{"formula": "Ca3Mn3SnO8", "sg": "R-3m", "xc": "HSE06 hybrid DFT", "calculated least direct gap [eV]": 3.45, "density [g/cm³]": 4.52, "energy above competing phases [meV/atom]": 60}
{"formula": "trigonal Br18Hg8Mg9", "sg": "#162", "xc": "HSE06 hybrid DFT", "calculated least direct gap [eV]": 1.64, "calculated band gap with spin-orbit coupling [eV]": 0.91}
{"formula": "rhombohedral MgCrO4 (magnesium chromate)", "sg": "#167", "xc": "r2SCAN0", "calculated least direct gap [eV]": 5.11, "density [g/cm³]": 2.90, "energy above competing phases [meV/atom]": 173}
{"formula": "chalcopyrite In0.5Al0.5As", "xc": "HSE06 hybrid DFT", "calculated least direct gap [eV]": 1.64}
{"formula": "enargite-type copper selenophosphate", "xc": "HSE06 hybrid DFT", "calculated least direct gap [eV]": 1.08, "calculated band gap with spin-orbit coupling [eV]": 1.03, "experimental value": "band gap 1.4 eV (powder, 295 K, diffuse reflectance)"}
{"formula": "cubic SrSc2O4 (strontium scandate)", "sg": "#227", "xc": "DFT (PBEsol)", "calculated least direct gap [eV]": 3.95}
{"formula": "RbGa3O5", "sg": "Pmma", "xc": "HSE06 hybrid DFT", "calculated least direct gap [eV]": 3.98, "calculated band gap with spin-orbit coupling [eV]": 3.98}
{"formula": "Mg11As4Se5", "sg": "I-4m2", "xc": "HSE06 hybrid DFT", "calculated least direct gap [eV]": 2.23, "calculated band gap with spin-orbit coupling [eV]": 2.21}
{"formula": "orthorhombic F2Ga2O4Si", "sg": "#62", "xc": "r2SCAN meta-GGA", "calculated least direct gap [eV]": 4.90}
{"formula": "half-Heusler GeHfPt", "xc": "r2SCANh", "calculated least direct gap [eV]": 2.12, "calculated band gap with spin-orbit coupling [eV]": 1.56, "density [g/cm³]": 12.90, "energy above competing phases [meV/atom]": -278}
{"formula": "trigonal Ge3Na3O14SbSi2", "sg": "#150", "xc": "HSE06 hybrid DFT", "calculated least direct gap [eV]": 4.50, "calculated band gap with spin-orbit coupling [eV]": 4.24}
{"formula": "monoclinic AsCd7GdSe8Te7Zn8", "sg": "#8", "xc": "HSE06 hybrid DFT", "calculated least direct gap [eV]": 1.71}
{"formula": "monoclinic BaFO4PZn", "sg": "#9", "xc": "HSE06 hybrid DFT", "calculated least direct gap [eV]": 6.44}
{"formula": "monoclinic AsGeO6Tl", "sg": "#10", "xc": "HSE06 hybrid DFT", "calculated least direct gap [eV]": 2.50, "calculated band gap with spin-orbit coupling [eV]": 2.39}
{"formula": "orthorhombic Ge2NaP3Si", "sg": "#26", "xc": "HSE06 hybrid DFT", "calculated least direct gap [eV]": 2.14, "calculated band gap with spin-orbit coupling [eV]": 2.10}
{"formula": "orthorhombic Be2Rb2Te4Zn", "sg": "#72", "xc": "HSE06 hybrid DFT", "calculated least direct gap [eV]": 2.78}
{"formula": "orthorhombic GeInNaSe4", "sg": "#23", "xc": "HSE06 hybrid DFT", "calculated least direct gap [eV]": 2.21, "calculated band gap with spin-orbit coupling [eV]": 2.21}
{"formula": "triclinic Al17Gd12N3O45Si3", "sg": "#1", "xc": "HSE06 hybrid DFT", "calculated least direct gap [eV]": 4.69, "calculated band gap with spin-orbit coupling [eV]": 4.65}
{"formula": "orthorhombic N4ThZr2", "sg": "#62", "xc": "HSE06 hybrid DFT", "calculated least direct gap [eV]": 1.19, "calculated band gap with spin-orbit coupling [eV]": 1.18}
{"formula": "orthorhombic MgSe (magnesium selenide)", "sg": "#36", "xc": "HSE06 hybrid DFT", "calculated least direct gap [eV]": 2.99, "experimental value": "MgSe (zincblende, F-43m): band gap 4.0 eV"}
{"formula": "lead-tin yellow type I (Pb2SnO4)", "sg": "#135", "xc": "r2SCANh", "calculated least direct gap [eV]": 3.44, "density [g/cm³]": 8.11, "energy above competing phases [meV/atom]": -23}
{"formula": "orthorhombic ordered Sn0.1Si0.9", "sg": "#44", "xc": "HSE06 hybrid DFT", "calculated least direct gap [eV]": 0.82, "calculated band gap with spin-orbit coupling [eV]": 0.71}
{"formula": "cubic F6SnTi", "sg": "#225", "xc": "HSE06 hybrid DFT", "calculated least direct gap [eV]": 3.92, "calculated band gap with spin-orbit coupling [eV]": 3.91}
{"formula": "orthorhombic Ac3BiS6Sc2", "sg": "#36", "xc": "HSE06 hybrid DFT", "calculated least direct gap [eV]": 0.97, "calculated band gap with spin-orbit coupling [eV]": 0.58}